DFT results

crystal  symmetry  case  method  remark  volume [Å³/atom]  measured
ReSSe  #164  -  vdW-DF-cx  -  18  -
GaAlAs2  P3m1  -  PBE+D3  -  23  -
In4AlN3Sb2  R3m  -  PET-OMat-S (machine-learned potential)  -  21  -
AlB3N4  Pmm2  -  GFN1-xTB (tight binding)  doubtful: it relaxed to a cell whose proportions differ from the given one's by over 8%  12  -
ordered Cd$_{0.75}$Zn$_{0.25}$Te  #8  (001) plane strained biaxially by +1.5%  PET-OMAD-S (machine-learned potential)  -  33  -
RuNiCu  #107  -  MACE-MPA-0 (machine-learned potential)  -  12  -
SnO$_{2}$  #181  -  rigid-ion Morse (force field)  -  24  SnO2 (P42/mnm): volume = 11.92 Å³/atom (diffraction)
antifluorite Mg$_{2}$Ge  #225  -  DFT (PBE)  -  22  -
Sb$_{2}$WO$_{6}$  #41  (010) plane strained biaxially by +4.5%  rSCAN  doubtful  14  unstrained Sb2WO6 (P-1): volume = 14.04 Å³/atom (295 K, diffraction)
ordered Hf$_{0.5}$Zr$_{0.5}$O$_{2}$  #115  uniaxial strain ∥ [001]: +3%  DFT (PBEsol)  -  11  -
NaAgB$_{2}$Se$_{4}$  #97  -  PET-OMat-S (machine-learned potential)  -  19  -
GaBGeO  P3m1  at 10 GPa  DFT (PBEsol)  -  13  -
wurtzite GaP  P63mc  -  r2SCAN meta-GGA  -  21  GaP (F-43m): volume = 20.24 Å³/atom (diffraction)
alpha-quartz SiO2  P3121  +3% biaxial strain in the (11-20) plane  DFT-LDA  -  12  unstrained SiO2 (P3221): volume = 12.55 Å³/atom (diffraction)
CeRuPO  #129  20 GPa  r2SCAN+rVV10  doubtful  14  -
CrW$_{2}$NbC$_{4}$  #25  -  DFT (PBEsol)  -  10  -